Simulation summary

- chalcopyrite zinc silicon diarsenide, at 2 GPa: DFT-HSE06 calculated band gap 1.75 eV [experiment: ZnSiAs2 (I-42d) at ambient pressure: band gap = 1.7 eV]
- MoAlB4 (P6/mmm, hexagonal), -0.8% uniaxial strain along [1-100]: DFT-HSE06 calculated band gap 0.00 eV
- Sr2PbGeO4 (Pmm2, orthorhombic): DFT-HSE06 calculated band gap 1.85 eV
- KCdSbBr3Cl3 (P1): RS-DDH calculated band gap 4.87 eV
- TaAs (P-62m): DFT-r2SCAN calculated band gap 0.00 eV
- gallium orthoniobate (I-4m2, tetragonal): DD-r²SCANH calculated band gap 3.76 eV
- CrFeIr2 (I-4m2, tetragonal): DFT-HSE06 calculated band gap 0.00 eV
- VMoO5 (P4/n): LDA+SOC calculated band gap 0.00 eV [experiment: optical gap = 0.9 eV (direct allowed plot, lower of two edges, photoacoustic spectroscopy)]
- Mg3Cu2 (P-3m1): HSEsol+SOC calculated band gap 0.00 eV
- Cs2K2OIBr (I4mm), on the lattice of Cs2Rb2OIBr: r²SCAN+D3(BJ)-ATM calculated band gap 1.74 eV
- MgAuIn (F-43m), on the lattice of MgPtIn: DFT-HSE06 calculated band gap 0.00 eV
- Ba2CaF6 (Immm): optB88-vdW calculated band gap 6.40 eV